gallium bismide (P4/mmm) by PET-MAD-S 1.6 (machine-learned potential) -> enthalpy of formation 0.2 eV/atom
baddeleyite-type titanium(IV) oxide, sheared by +4.5% between the [001] and [010] axes by r2SCAN -> avg. NN distance rNN 1.910 angstrom, distance from titanium to the closest atom in its first coordination shell 1.870 angstrom, maximum first-shell bond length around titanium 2.287 angstrom
Sb2OSe2 (P4/nmm), under uniaxial strain of -3% in the [100] direction by PBE+D3(BJ) -> volume 22 Å^3/atom
SnPtMgLi (F-43m) by PET-MAD-S 1.6 (machine-learned potential) -> volume 17 Å^3/atom; vs experiment: volume = 16.36 Å³/atom (diffraction)
NiCoCaP2 (I-4m2) by CHGNet 0.3.0 (machine-learned potential) -> volume 14 Å^3/atom
Ba2ZrTiO6 (Pmm2) by HSE06 -> calculated band gap 3.8 eV; vs experiment: Ba2ZrTiO6 (alloy, Pm-3m): band gap = 3.3 eV (diffuse reflectance)
AlY2ScN4 (P-42m) by PBE -> conduction-band effective mass 0.34 m₀
NdGeSi (Imma) by PBE -> maximum first-shell bond length around silicon 2.443 angstrom
VCuSSe (Pmm2) by WC -> near-Fermi-level density of states (DOS, window half-width ≈ 0.2 eV) 0.397 states/eV per atom, mean carrier speed at the Fermi energy 2.552 10⁵ m/s, spin polarisation of the electronic states near the Fermi level 99.57 %, maximum site-projected spin moment 1.762 μ_B
rock-salt LuSe (Fm-3m) by PBE -> density 9.370 g/cm^3, avg. NN distance rNN 2.823 angstrom, lattice parameter a 5.646 angstrom, average distance from the Lu site to its 6 nearest neighbors 2.823 angstrom; vs experiment: a = 5.576 Å (diffraction)
CoSi (P63/mmc) by SCAN -> calculated band gap 0.0 eV
ordered Zr0.25Ti1.75N (Amm2), under uniaxial strain of -3% in the [001] direction by PBE (remark: without LO-TO splitting) -> top zone-centre optical mode 680 cm^-1
Ti4TaC5 (R-3m), under uniaxial strain of +3% in the [0001] direction by GFN1-xTB (tight binding) -> volume 9 Å^3/atom
ordered Ge2.5Si0.5N4 (R-3m) by PBEsol+D3 -> mh* (harmonic average over directions) 0.740 m₀
ordered Ga0.5Al0.5Sb (P3m1) by GW (G0W0 from PBE) -> calculated minimum direct band gap 0.933 eV
SiO2 (C2/c) by HSE06@PBE -> calculated band gap 7.6 eV; vs experiment: SiO2 (quartz, P3121): band gap = 9.0 eV (approximate)